r²SCAN run on As2BGa [P3m1], neutral As vacancy defect (next to 1 B and 3 Ga), cell size N_atoms = 36 finished: average outward displacement of the defect's nearest neighbors = -0.259 angstrom, largest displacement magnitude among host-lattice atoms = 0.481 angstrom
GGA-PBEsol run on Sb2Te3 [Fdd2] finished: Voigt–Reuss–Hill shear modulus = 13.00 GPa, E_VRH = 32.94 GPa, ν_VRH = 0.267, polycrystalline longitudinal sound velocity = 2.510 km/s, speed of sound (shear waves, polycrystal) = 1.415 km/s, Debye characteristic temperature from elastic data = 147.5 K; vs measured: Sb2Te3 (R-3m): shear modulus = 18 GPa (polycrystal, 300 K, resonant ultrasound), Young's modulus = 45 GPa (polycrystal, 300 K, resonant ultrasound), longitudinal speed of sound = 2900 m/s (bulk reference value), transverse speed of sound = 1.75 km/s (polycrystal, 300 K, resonant ultrasound), Debye temperature = 160 K